First-principles data

SrAgP (P63/mmc) by MACE-MPA-0 (machine-learned potential) => average volume per atom 23.8 Å³/atom [measured: volume 23.09 Å³/atom (diffraction)]
LiSe<sub>5</sub>S<sub>3</sub> (P1) by DFT (LDA) => average volume per atom 21.6 Å³/atom
CuAl2-type iron digermanide, at 6 GPa by MACE-MPA-0 (machine-learned potential) => average volume per atom 13.9 Å³/atom
Al<sub>4</sub>GaP<sub>3</sub>Se<sub>3</sub> (Pmm2) by DFT (LDA) => average volume per atom 21.7 Å³/atom
Sc<sub>2</sub>ZnTiO<sub>6</sub> (R-3) by MS-B86bl => average volume per atom 11.7 Å³/atom
Sb2Se2Te (R3m), -2% uniaxial strain along [0001] by HSE06+D3(BJ) => average volume per atom 26.7 Å³/atom [measured: unstrained Sb2Se2Te (R3m): volume 28.79 Å³/atom (diffraction)]
Sn<sub>3</sub>Si<sub>2</sub> (Imm2) by HSE12s => average volume per atom 28.4 Å³/atom
B31 nickel monosilicide, -3% uniaxial strain along [001] by DFT (LDA) => average volume per atom 11.3 Å³/atom [measured: unstrained NiSi (Pnma): volume 12.15 Å³/atom (diffraction)]
calcium fluoroberyllate (I4<sub>1</sub>/a) by optPBE-vdW => average volume per atom 11.3 Å³/atom
MgZn2S2Se (I-4m2) by SOGGA => average volume per atom 21.2 Å³/atom
Sr<sub>2</sub>Sb<sub>2</sub>O<sub>2</sub>S<sub>3</sub> (C2/m), +1.2% biaxial strain in the (001) plane by r2SCAN+rVV10 => average volume per atom 21.9 Å³/atom
HfSnGe2O8 (Cm) by DFT-r2SCAN => average volume per atom 12.0 Å³/atom